Calculated properties

formula; space group; system; theory; average volume per atom [Å³ per atom]; observed
Ti₃Fe₆InGa₂; Immm, #71; -; PET-OMat-S (machine-learned potential); 13.0; -
RhAg₄; I4/m, #87; -; DFT-HSE06; 16.7; -
LaGa₃Al₄; P4/mmm, #123; -; DFT-r2SCAN; 19.9; -
HgAsOSe; C2, #5; -; TM; 20.6; -
PtPd₂; Cmcm, #63; under uniaxial strain of -3% in the [001] direction; DFT-r2SCAN; 15.0; -
Ir₆SiGe; I4̄2m, #121; under uniaxial strain of +1.5% in the [001] direction; r²SCAN+SOC; 14.1; -
TlSbF₄; C2, #5; (001) plane strained biaxially by -2%; DFT-r2SCAN; 19.1; unstrained TlSbF4 (P21/c): volume = 18.04 Å³/atom (diffraction)
TiPtSSe₃; Pm, #6; -; HSE06+D3(BJ); 19.4; -
YScIn2N4; P2/m; +1.2% biaxial strain in the (001) plane; TM; 13.0; -
In₄PAs₂Sb; P4̄m2, #115; -; PET-OMAD-S (machine-learned potential); 29.0; -
Y₆InSnC₂; Fm3̄m, #225; -; DFT-r2SCAN; 23.5; -
NaLi₂P; R3m, #160; -; DFT-r2SCAN; 19.2; -